Computed values

Within r2SCAN+rVV10, BiPuCl6 (R-3) is found to have a theoretical band gap of 1.00 eV. BaAu2Ga (Pmmn) was studied in r²SCAN, where its theoretical band gap equals 0.00 eV. Within HSE06, Na3CaCe2S6 (C2/m) is found to have a theoretical band gap of 0.32 eV. In5GaSn2 (Pbam) was studied in HSE06, where its theoretical band gap equals 0.00 eV. BaTmCo4O7 (P1) was studied in HSE06 (remark: 4f levels left out), where its theoretical band gap equals 1.91 eV. Within HSE06, SrAlTaO5 (C2/c) is found to have a theoretical band gap of 5.52 eV. KHgPdF6 (C2) was studied in HSE06, where its theoretical band gap equals 3.07 eV. K4InPu3O12 (I4/mmm) was studied in HSE06, where its theoretical band gap equals 1.98 eV. Within r²SCAN, Ca2ZnAl2 (Immm) is found to have a theoretical band gap of 0.00 eV. WIr8 (I4/mmm) was studied in r²SCAN, where its theoretical band gap equals 0.00 eV. magnesium gallium selenide (P-42m) was studied in r2SCAN+rVV10, where its theoretical band gap equals 1.76 eV. As measured, MgGa2Se4 (defect chalcopyrite-like, tetragonal, I-4) has a band gap of 2.96 eV (powder, 300 K, UV-Vis-NIR diffuse reflectance). Y2FeRh2Ir2B4 (Fmmm) was studied in r²SCAN, where its theoretical band gap equals 0.00 eV. Within HSE06, CaCmV2O6 (Pc) is found to have a theoretical band gap of 1.71 eV. Ca5(BO3)3F (Cm) was studied in HSE06, where its theoretical band gap equals 6.04 eV. K3V(PO4)2 (P-3m1) was studied in HSE06, where its theoretical band gap equals 3.05 eV. ScCo2B2C (I4/mmm) was studied in r²SCAN, where its theoretical band gap equals 0.00 eV. Within HSE06, Cs3Rb4AgF8 (C2/m) is found to have a theoretical band gap of 4.94 eV. Within HSE06, KCo2ScCl8 (C2/m) is found to have a theoretical band gap of 4.13 eV. TiTa4S8 (P63/mmc) was studied in HSE06, where its theoretical band gap equals 0.00 eV. Fe5Rh (Cmmm) was studied in r²SCAN, where its theoretical band gap equals 0.00 eV. Within HSE06, GaSnAsO6 (P-31c) is found to have a theoretical band gap of 3.13 eV. Within HSE06, SrSnV2O8 (P-3m1) is found to have a theoretical band gap of 4.83 eV. TaNb2V (P4/mmm) was studied in r²SCAN, where its theoretical band gap equals 0.00 eV. NaVS2 (R3m) was studied in HSE06, where its theoretical band gap equals 1.63 eV.